{"formula": "LiCuSe (lithium copper selenide)", "sg": "P63/mmc", "xc": "SevenNet-l3i5 (machine-learned potential)", "elastic modulus C11 [GPa]": 112.7, "elastic modulus C12 [GPa]": 112.3, "elastic modulus C13 [GPa]": 18.08, "elastic modulus C33 [GPa]": 39.33, "elastic modulus C44 [GPa]": 6.08}
{"formula": "Mn3STe2", "sg": "P3m1", "xc": "GGA-PBEsol", "theoretical energy band gap [eV]": 0.00}
{"formula": "F2PtS2", "sg": "C2/m", "xc": "r2SCAN+rVV10", "DOS within ~0.2 eV of E_F [states/eV per atom]": 0.445}
{"formula": "SrLaO4", "sg": "C2/m", "case": "C2/m order with 54% unlike pairs", "xc": "r²SCAN", "E_form [eV atom⁻¹]": -2.49}
{"formula": "CaMn2O5", "sg": "Pmmn", "case": "+3% uniaxial strain along [001]", "xc": "r²SCAN", "distance from O to its farthest first-shell neighbor [Å]": 1.924, "strain averaged over the two transverse directions [%]": -0.534}
{"formula": "MgAg2F8 (magnesium silver fluoride)", "sg": "I422", "xc": "HSE", "theoretical min. direct gap [eV]": 3.271, "median energy of optical excitations [eV]": 6.286}
{"formula": "YTiF6", "sg": "Fm-3m", "xc": "DFT-LDA", "theoretical energy band gap [eV]": 0.00}
{"formula": "Nb5Te2 (niobium telluride)", "sg": "I4/mmm", "xc": "r2SCAN+rVV10", "theoretical energy band gap [eV]": 0.00}
{"formula": "HfO3", "sg": "Cmcm", "case": "+1% biaxial strain in the (010) plane", "xc": "DD-RSH-CAM", "strong-absorption edge at α = 10 × 10⁴ cm⁻¹ [eV]": 10.06, "optical reflectivity at a wavelength of 589 nm [%]": 7.953, "refractive index n (λ = 589 nm)": 1.786, "imaginary refractive index (589 nm)": 0.000, "refractive index n (λ = 193 nm)": 1.924, "imaginary refractive index (193 nm)": 0.000}
{"formula": "intermetallic FePdCu2", "sg": "I-4m2", "xc": "GGA-PBEsol", "bulk elastic modulus [GPa]": 180}
{"formula": "Pd3CuO (palladium copper oxide)", "sg": "Pm-3m", "xc": "PBEsol+SOC", "DOS within ~0.2 eV of E_F [states/eV per atom]": 0.535}
{"formula": "bismuth phosphide", "sg": "Pnma", "case": "under an applied pressure of 0.5 GPa", "xc": "r²SCAN", "theoretical energy band gap [eV]": 0.00}
{"formula": "AsGe2P2SbZn2", "sg": "P1", "case": "constrained to the Zn2Sn2AsP2Sb lattice", "xc": "r²SCAN", "⟨d_NN⟩ [Å]": 2.489, "mean distance between the germanium site and the 4 closest atoms [Å]": 2.533}
{"formula": "intermetallic CoPd", "sg": "Pmma", "case": "+3% biaxial strain parallel to (001)", "xc": "vdW-DF", "DOS within ~0.2 eV of E_F [states/eV per atom]": 1.197, "mean magnitude of the group velocity on the Fermi surface [10⁵ m/s]": 2.491, "spin polarization near the Fermi level [%]": -79.05, "maximum local spin moment [μB]": 1.890, "experiment": "unstrained CoPd (phase not stated): ordered moment 2 μB (for Co, neutron diffraction)"}
{"formula": "sodium hexafluorotantalate", "sg": "Fm-3m", "xc": "HSE", "lattice constant a [Å]": 8.411, "ρ [g cm⁻³]": 3.549, "⟨d_NN⟩ [Å]": 1.955, "minimum distance from Ta to its nearest neighbors [Å]": 1.906, "distance from Ta to its farthest first-shell neighbor [Å]": 1.906, "experiment": "a = 8.28 Å (powder X-ray diffraction)"}
{"formula": "GaAl2P3 (gallium aluminum phosphide)", "sg": "P3m1", "case": "+1.6% uniaxial strain parallel to [0001]", "xc": "r²SCAN", "lattice constant a [Å]": 3.853, "cell parameter along the c axis [Å]": 9.615, "ρ [g cm⁻³]": 2.909, "⟨d_NN⟩ [Å]": 2.370, "minimum distance from P to its nearest neighbors [Å]": 2.368, "distance from P to its farthest first-shell neighbor [Å]": 2.393}
{"formula": "WCu4", "sg": "I4/m", "xc": "HSE", "theoretical energy band gap [eV]": 0.00}
{"formula": "Mg6GaAl", "sg": "P4/mmm", "xc": "PET-OMAD-S (machine-learned potential)", "E_form [eV atom⁻¹]": -0.03}
{"formula": "intermetallic CaZnGa3", "sg": "I-4m2", "xc": "PET-MAD-S 1.6 (machine-learned potential)", "wavenumber of the lowest-lying optical phonon at the Brillouin zone centre (negative if imaginary) [cm-1]": 42.83}
{"formula": "Cr3MnSe8", "sg": "R-3m", "case": "-1.5% biaxial strain in the (0001) plane", "xc": "PBEsol+DMFT", "theoretical energy band gap [eV]": 0.00}
{"formula": "intermetallic TaCu", "sg": "P21/m", "xc": "GGA-PBEsol", "remark": "doubtful: it relaxed to a cell whose proportions differ from the given one's by over 8%", "bulk elastic modulus [GPa]": 193}
{"formula": "intermetallic NbPt7", "sg": "Fm-3m", "xc": "RPA@PBEsol", "remark": "doubtful: it includes the strain energy of another functional's geometry", "E_form [eV atom⁻¹]": -0.32}
{"formula": "Fe4Co4PtNi", "sg": "Amm2", "case": "-4.5% uniaxial strain along [001], other dimensions held", "xc": "GGA-PBEsol", "net magnetization [μB per atom]": 1.60}
{"formula": "Al2Cu4GaInS8", "sg": "Amm2", "xc": "HSE", "theoretical energy band gap [eV]": 2.00}